Calculated properties

According to PBEsol+D3(BJ), a neutral Si monovacancy (4-fold site) in Si4N4SO (#8) (calculated in a cell of 30 atoms) (remark: doubtful) has a total magnetic moment per cell of 4 μ_B.
According to PBEsol, TiSiN2O (#9) has a crystal density of 2.826 g cm⁻³, a mean nearest-neighbor separation of 1.710 Å, a length of lattice vector a of 9.548 Å, a unit-cell parameter b of 5.806 Å, a c-axis lattice parameter of 5.087 Å and a ∠(a, c) of the conventional cell of 90.11 deg.
According to PBE, a Ru3Rh(001) slab (#63) (6.5-Å-thick slab) has a mean nearest-neighbor separation of 2.603 Å, a film thickness measured between the outermost atomic centers of 4.311 Å and a shortest interatomic distance of 2.582 Å.
At the PBEsol level, a tantalum tetratelluride(110) slab (#124) (13.8-Å-thick slab) shows a WF of 3.97 eV.
According to optB88-vdW, MoW3Te8 (Pm) has a density of states N(E) averaged over approximately EF ± 0.4 eV of 0.307 states/eV per atom.
According to LDA, AlH3 (Pnnm) (remark: doubtful: it includes the strain energy of another functional's geometry) has a formation energy of -0.15 eV/atom. When it is measured, the formation enthalpy is -7.1 kJ/mol (powder, DSC).
At the r2SCAN level, zinc-blende cadmium(II) telluride (#216) shows a calculated band gap Eg of 1.29 eV. Experimentally, it has a band gap of 1.45 eV (298 K).
According to LDA, an AlCu(001) slab (#12) (4.3-Å-thick slab) has a calculated band gap Eg of 0.00 eV. In experiments on bulk AlCu (body-centered orthorhombic), the band gap is 0 eV (metallic, no gap).